Simulation summary

Q: What does RPBE give for Mn2BiSbO6 (space group R3, No. 146)?
A: The maximum spin magnetic moment on a single atom is 3.357 μB.

In experiments on Ba2YRuO6 (Fm-3m), the ordered moment is 2.2 μB (B-site ordered cubic double perovskite, powder, for Ru, neutron diffraction).
Task: estimate the GGA-PBEsol result for cubic double perovskite barium yttrium ruthenate.
Answer: maximum spin magnetic moment on a single atom 1.871 μB

Task: estimate the GGA-PBE result for EuZn2PAs (space group P3m1) (+2.4% shear strain between [11-20] and [1-100]).
Answer: maximum spin magnetic moment on a single atom 6.563 μB, elastic strain energy 1.606 meV atom⁻¹ and shearing stress 1.014 GPa

Q: What does LAK give for Cu3TiO4 (space group P2/m, No. 10) (under 3 GPa)?
A: The maximum spin magnetic moment on a single atom is 0.654 μB.

Task: estimate the GGA-PBE result for MnCaF4 (space group I4/mcm, No. 140).
Answer: maximum spin magnetic moment on a single atom 4.151 μB

In experiments on Pd2Eu (Fd-3m), the ordered moment is 7 μB (single crystal, for Eu, magnetization).
Q: What does GGA-PBEsol give for cubic Laves phase Pd2Eu?
A: The maximum spin magnetic moment on a single atom is 6.550 μB.

Task: estimate the r²SCAN result for Sn2CrNaO6 (space group C2/c, No. 15).
Answer: maximum spin magnetic moment on a single atom 2.910 μB

Task: estimate the r²SCAN result for Fe2NaKF7 (space group Imm2, No. 44).
Answer: maximum spin magnetic moment on a single atom 4.170 μB

Q: What does PBE0 give for NiCoF4 (space group Cmmm, No. 65) (+3.6% equibiaxial strain in (001))?
A: The maximum spin magnetic moment on a single atom is 2.786 μB.

Task: estimate the GGA-PBEsol result for Ni2CoFe2 (space group I4mm, No. 107) (-3.6% [001] uniaxial strain).
Answer: maximum spin magnetic moment on a single atom 2.338 μB and axial stress under uniaxial loading (tensile positive) -6.397 GPa

Task: estimate the r²SCAN result for VNiMn2O6 (space group P2_1/m, No. 11).
Answer: maximum spin magnetic moment on a single atom 4.360 μB

Task: estimate the LDA+U result for CrNiF4 (space group Cmmm) (remark: not the ground state).
Answer: maximum spin magnetic moment on a single atom 3.837 μB

Task: estimate the AM05 result for Ru2LaKO6 (space group P4/mmm, No. 123) (shear strain of +1.2% between the [110] and [001] directions) (remark: doubtful).
Answer: maximum spin magnetic moment on a single atom 0.004 μB

Task: estimate the r2SCAN+rVV10 result for MnCaSe2 (space group I4_1/amd, No. 141).
Answer: maximum spin magnetic moment on a single atom 4.472 μB

When La2TiNiO6 (P21/c) is measured, the ordered moment is 2.05 μB (for Ni, 1.5 K, neutron powder diffraction).
Q: What does LDA give for La2TiNiO6 (space group Fm-3m)?
A: The maximum spin magnetic moment on a single atom is 1.513 μB.

Q: What does GGA-PBE give for AgCuCr2Se4 (space group Cm) (+3% biaxial strain in the (001) plane)?
A: The maximum spin magnetic moment on a single atom is 2.746 μB.